{"compound": "cubic Laves phase TmPt2", "method": "OFR2", "formation enthalpy [eV per atom]": -1.1}
{"compound": "klockmannite CuSe", "space_group": "P63/mmc", "measured": "formation enthalpy = -33.5 kJ/mol (powder, 298.15 K, EMF)", "method": "r2SCAN+D4", "formation enthalpy [eV per atom]": -0.2}
{"compound": "TiCl4 (tetrachlorotitanium)", "space_group": "P21/c", "method": "r2SCAN+D4", "formation enthalpy [eV per atom]": -1.9}
{"compound": "LaOBr (lanthanum oxide bromide)", "space_group": "P4/nmm", "method": "PBE0", "formation enthalpy [eV per atom]": -3.2}
{"compound": "L12 FeNi3", "method": "HSEsol", "formation enthalpy [eV per atom]": -0.2}
{"compound": "M-fergusonite samarium orthoniobate", "method": "DFT (r2SCAN)", "formation enthalpy [eV per atom]": -3.4}
{"compound": "ferroelectric lithium metatantalate", "measured": "formation enthalpy = -1416 kJ/mol (rhombohedral, powder, 298 K, oxide melt solution calorimetry with thermochemical cycle)", "method": "r2SCAN0", "formation enthalpy [eV per atom]": -3.0}
{"compound": "B2 rhodium aluminide", "measured": "formation enthalpy = -212.7 kJ/mol (powder, direct synthesis calorimetry)", "method": "r2SCAN+D3", "formation enthalpy [eV per atom]": -1.2}
{"compound": "α-manganomanganic oxide", "measured": "formation enthalpy = -1386.6 kJ/mol, or -2.053 eV/atom (298 K)", "method": "hybrid DFT (HSE06)", "formation enthalpy [eV per atom]": -2.0}
{"compound": "Fe2(SeO3)3 (iron(III) selenite)", "space_group": "P63/m", "measured": "Fe2(SeO3)3 (phase not stated): formation enthalpy = -1706.2 kJ/mol (298 K)", "method": "B3LYP", "formation enthalpy [eV per atom]": -1.1}
{"compound": "K3SmAs2S8", "space_group": "C2/c", "method": "BEEF-vdW", "formation enthalpy [eV per atom]": -1.0}
{"compound": "spinel CdCr2Se4", "space_group": "Fd-3m", "method": "r2SCAN+D4", "formation enthalpy [eV per atom]": -0.9}
{"compound": "vacancy-ordered double perovskite cesium hexaiodotellurate(IV)", "method": "r2SCAN+D3", "formation enthalpy [eV per atom]": -1.0}
{"compound": "B2 LuIr", "space_group": "Pm-3m", "measured": "formation enthalpy = -171 kJ/mol (298 K, high temperature calorimetry)", "method": "r2SCANh", "formation enthalpy [eV per atom]": -1.1}
{"compound": "BiCu3O2(SeO3)2Cl", "space_group": "Pmmn", "method": "r2SCAN, corrected for spin-orbit coupling", "formation enthalpy [eV per atom]": -0.9}
{"compound": "Ca10Ge16B6O51", "space_group": "Pba2", "method": "r2SCAN0", "formation enthalpy [eV per atom]": -2.5}